First-principles data

1. TiWS2Se2 (space group #164), at 6 GPa: HSE06+D3(BJ) volume 16.6 Å³/atom
2. ordered Ca3In0.5Ga0.5O (space group #225): hybrid DFT (HSE06) bulk modulus 53 GPa
3. MnAlF5 (space group #71): DFT (PBEsol) net magnetic moment 0.71 μB/atom
4. ordered Zr0.5Ti0.5Te3 (space group #6): rev-vdW-DF2 density of states within about 0.2 eV of the Fermi level 0.351 states/eV per atom
5. ordered TaW0.5Mo0.5N2 (space group #156): hybrid DFT (HSE06) density of states within about 0.2 eV of the Fermi level 0.271 states/eV per atom
6. A15 Mo3Sn (space group #223), -3% biaxial strain in the (001) plane: PBEsol+DMFT calculated band gap 0.00 eV
7. ordered Zn0.5Hg0.5Se0.5Te0.5 (space group #156), +3% biaxial strain in the (001) plane: rev-vdW-DF2 volume 31.2 Å³/atom
8. Fe3Cu (space group #194): PBEsol+SOC calculated band gap 0.00 eV
9. HfSiO4 (space group #141), +3% biaxial strain in the (001) plane, other dimensions held: DFT (r2SCAN) (remark: without LO-TO splitting) highest zone-center phonon frequency 964 cm-1; vs experimental value: unstrained HfSiO4 (I41/amd): highest zone-centre phonon 1022 cm⁻¹ (powder, Raman spectroscopy)
10. Mg5ZnS2Te4 (space group Cm): hybrid DFT (HSE06) highest zone-centre vibration of the computed cell 334.1 cm⁻¹, energy of mixing from Zn3STe2 and Mg3STe2 in the Imm2 structure 17.97 meV/atom
11. W2Cu3Zn (space group #123): MVS density of states within about 0.2 eV of the Fermi level 0.434 states/eV per atom
12. TiAuIn (space group #216), +1% biaxial strain in the (001) plane: WC volume 20.7 Å³/atom
13. ordered Mg0.4Cd0.2Zn0.4Se (space group #160), +1.5% biaxial strain in the (0001) plane: DD-r2SCANH calculated band gap 2.75 eV
14. Mn5Fe (space group P-62m), +3.38% shear strain between [11-20] and [1-100]: hybrid DFT (HSE06) (remark: without LO-TO splitting) highest zone-center phonon frequency 287 cm-1
15. MgH4O2I2 (space group C2/m): DFT (r2SCAN) lowest optical phonon at the zone centre (negative if imaginary) 36.83 cm⁻¹, mean electronic relative permittivity 2.829, long-wavelength refractive index (mean over directions) 1.682
16. NbCu2Al (space group #194): DFT (r2SCAN) (remark: doubtful) phonon-limited resistivity at 300 K 32.9 μΩ cm
17. BeIn2SnAs2P2 (space group #5), at 1 GPa: HISS+SOC calculated band gap 1.71 eV
18. BaZn2GeSi (space group #107): DFT-LDA formation energy -0.38 eV/atom
19. HfNb2CN2 (space group #107): DFT (r2SCAN) resistivity times mean free path, ρλ (along c) 148.3 10⁻¹⁶ Ω m²
20. KTlSi (space group P-6m2): hybrid DFT (HSE06) (remark: doubtful: it includes the strain energy of another functional's geometry) formation energy 0.12 eV/atom
21. weberite-type La3TaO7 (space group Cmcm), +0.5% uniaxial strain along [100]: r2SCAN+D3(BJ)+SOC energy relative to the unstrained cell 0.209 meV/atom, uniaxial stress, positive in tension 0.907 GPa
22. LuHBr2 (space group #194): rVV10 mean electron effective mass 0.75 m_e
23. ordered MgS0.2Se0.8 (space group #160): DFT (r2SCAN) mean electron effective mass 0.23 m_e
24. GaBiO4 (space group #65): PBEsol+D3(BJ) (remark: without LO-TO splitting) highest zone-center phonon frequency 696 cm-1
25. HfCuSn (space group #187): r2SCAN-L calculated band gap 0.00 eV
26. ZrCo4Sn (space group #216): hybrid DFT (HSE06) density of states within about 0.2 eV of the Fermi level 0.200 states/eV per atom, spin polarisation near the Fermi level -47.05 %, largest spin moment on one atom 1.945 μB
27. Sr2Ir2GaGe (space group #99): optB88-vdW lowest optical phonon at the zone centre (negative if imaginary) 90.63 cm⁻¹
28. PbMgSSe (space group C2/m): DFT (r2SCAN) (remark: without LO-TO splitting) highest zone-center phonon frequency 344 cm-1
29. Y3Sc2InN6 (space group #12): DFT (PBEsol) (remark: doubtful) mean electron effective mass 0.30 m_e
30. TiNb (space group #227): DFT (PBEsol) bulk modulus 148 GPa
31. ordered CsK1.5Na0.5H2F (space group #5): hybrid DFT (HSE06) calculated smallest direct gap 4.290 eV
32. Mg3BN3 (space group #176): WC energy relative to the P4/mmm structure -65.73 meV/atom